Computed values

monoclinic NaMnBO3 [C2/c] was studied in r²SCAN+U shifted to the HSE06 gap, where its refractive index at 589 nm (at 48° from c) equals 1.70, its refractive index at 589 nm (along b) equals 1.73 and its refractive index at 589 nm (at 37° from a) equals 1.75.
trigonal FrKNaBi [P-3m1] was studied in r²SCAN+rVV10, where its mean Bader basin volume (Fr) equals 50.3 Å³, its mean Bader basin volume (K) equals 26.7 Å³, its mean Bader basin volume (Na) equals 14.8 Å³ and its mean Bader basin volume (Bi) equals 81.5 Å³.
Within r²SCAN+rVV10, C12H9CdCl2N3 [P-1] is found to have an electrons per atom (filled shells, Cd 4d) of 10, a band centre from the valence band top (filled shells, Cd 4d) of -6.93 eV, an electrons per atom (filled shells, C 2p) of 2.8, a band centre from the valence band top (filled shells, C 2p) of -5.05 eV, an electrons per atom (filled shells, N 2p) of 3.7 and a band centre from the valence band top (filled shells, N 2p) of -5.09 eV.
Within r²SCAN, LaMgNiAl [Cmc21] is found to have a field gradient Vzz (La) of -9.48 ×10²¹ V/m², a field gradient's asymmetry (La) of 0.59, a quadrupole coupling size (La) of 47.2 MHz, a highest NQR line (La) of 9.75 MHz, a field gradient Vzz (Mg) of 1.08 ×10²¹ V/m² and a field gradient's asymmetry (Mg) of 0.12.
Within r²SCAN with spin–orbit coupling, trigonal AgCrSe2 [P-3m1] is found to have a magnetic anisotropy constant of -0.055 MJ/m³, a magnetic anisotropy energy of -0.027 meV per magnetic atom and a spin magnetisation of 0.44 T. In experiments on AgCrSe2 (hexagonal delafossite-type, polar R3m), the saturation moment per atom is 0.7 μB (single crystal, in a saturating field, pulsed-field magnetization).
The 119Sn Mössbauer parameters of trigonal TlAgSnBr6 [P-31c] was studied in r²SCAN+rVV10, where its isomer shift against CaSnO3 or SnO2 (Sn) equals 1.14 mm/s, its quadrupole splitting (Sn) equals 0.01 mm/s, its field gradient Vzz (Sn) equals -0.128 ×10²¹ V/m² and its field gradient's asymmetry (Sn) equals 0.00.
rhombohedral CaY2Cu2Al7 [R-3m] was studied in r²SCAN, where its volume equals 18.6 Å³ per atom.
hexagonal Hf6RhSe2 [P-62m] was studied in r²SCAN, where its reflectance (450 nm) equals 53 %, its reflectance (550 nm) equals 55 %, its reflectance (633 nm) equals 61 % and its reflectance (650 nm) equals 62 %.
Within r²SCAN+U, monoclinic W3O8 [P2/c] is found to have a bulk modulus of 131 GPa.
HfTiSn [P63/mmc] was studied in r²SCAN, where its mean Bader basin volume (Hf) equals 18.3 Å³, its mean Bader basin volume (Ti) equals 13.2 Å³ and its mean Bader basin volume (Sn) equals 27.4 Å³.
Within r²SCAN, hexagonal ScHfB4 [P6/mmm] is found to have a quadrupole coupling size (Hf) of 770 MHz, a highest NQR line (Hf) of 165 MHz, a field gradient Vzz (B) of 0.30 ×10²¹ V/m², a field gradient's asymmetry (B) of 0.00, a quadrupole coupling size (B) of 0.298 MHz and a highest NQR line (B) of 0.149 MHz.
Within r²SCAN+U, CeCo(PO4)2 [C2/m] is found to have a volume of 12.4 Å³ per atom.